Calculated properties

r²SCAN0 run on Ca10Ge16B6O51 (space group Pba2), geometry optimized with r2SCAN finished: calculated smallest valence-to-conduction band separation at the same k-point = 6.15 eV
HSE06+D3 run on Sn2P2Se6 (tin selenohypodiphosphate) (space group P21/c) finished: calculated smallest valence-to-conduction band separation at the same k-point = 1.72 eV; vs observed: band gap 1.73 eV (single crystal)
r²SCANh run on pyrite-type osmium diselenide finished: calculated smallest valence-to-conduction band separation at the same k-point = 0.81 eV
r²SCANh run on zinc blende beryllium selenide, geometry optimized with r2SCAN finished: calculated smallest valence-to-conduction band separation at the same k-point = 5.61 eV; vs observed: smallest direct gap 5.5 eV (zincblende, direct gap at zone centre)
HSEsol run on orthorhombic silicon disulfide (space group Ibam) finished: calculated smallest valence-to-conduction band separation at the same k-point = 4.30 eV
revPBE+D3 run on LiBaB9O15 (space group R-3c) finished: calculated smallest valence-to-conduction band separation at the same k-point = 6.01 eV
vdW-DF2 run on gamma-copper iodide (space group F-43m) finished: calculated smallest valence-to-conduction band separation at the same k-point = 0.75 eV; vs observed: band gap 2.9 eV (298 K, direct)
PBE0 run on BaMn2Sb2 (space group I4/mmm) finished: calculated smallest valence-to-conduction band separation at the same k-point = 1.74 eV; vs observed: band gap 0.41 eV (tetragonal ThCr2Si2-type, four-probe electrical resistivity)